Formula & Symmetry & Case & Functional & Remark & Highest Γ-point phonon frequency [1/cm] & measured \\
\hline
zinc-blende indium monophosphide & - & +2% (110) biaxial strain, out-of-plane dimension fixed & LDA+SOC & without LO-TO splitting & 290 & unstrained InP (zincblende, F-43m): highest zone-centre phonon = 308.2 cm⁻¹ (4.2 K, quoted from earlier work) \\
SrBi2O4 & C2/m & - & r²SCAN & without LO-TO splitting & 515 & - \\
AgIn2AsS2 & I-4m2 & at 1 GPa & r²SCAN & without LO-TO splitting & 301 & - \\
NaCuGaBO$_{4}$ & I-4 & at the lattice parameters of CuAgGaBO$_{4}$ & GGA-PBEsol & without LO-TO splitting & 845 & - \\
InPSSe$_{3}$ & P1 & - & PET-OMAD-S (machine-learned potential) & without LO-TO splitting & 506 & - \\
Ba$_{2}$SrAs$_{2}$ & P-3m1 & - & r²SCAN & without LO-TO splitting & 144 & - \\
Li$_{2}$Al & Cmcm & at the lattice parameters of Li$_{2}$Ga & GGA-PBEsol & without LO-TO splitting & 452 & - \\
CaMg$_{3}$Se$_{4}$ & Cm & under 1 GPa pressure & r²SCAN & without LO-TO splitting & 318 & - \\
Al4SiC4 & P63mc & +0.75% biaxial strain in the (0001) plane & GGA-PBEsol & without LO-TO splitting & 890 & - \\
CaAg2In & Fm-3m & - & GGA-PBEsol & without LO-TO splitting & 203 & - \\
MoRhP & P-62m & - & GGA-PBEsol & without LO-TO splitting & 454 & - \\
WPt3 & P63/mmc & - & r²SCAN & without LO-TO splitting & 193 & - \\
InTlBi$_{2}$ & I-42d & - & r²SCAN & without LO-TO splitting & 139 & - \\
InAl3Sb2P2 & P3m1 & +1% uniaxial strain along [1-100] & HSE06 & without LO-TO splitting & 440 & - \\
NbTiGe & I4/mmm & - & GGA-PBEsol & without LO-TO splitting & 378 & - \\
Sn3Si5 & I-42m & - & HSE06 & without LO-TO splitting & 463 & - \\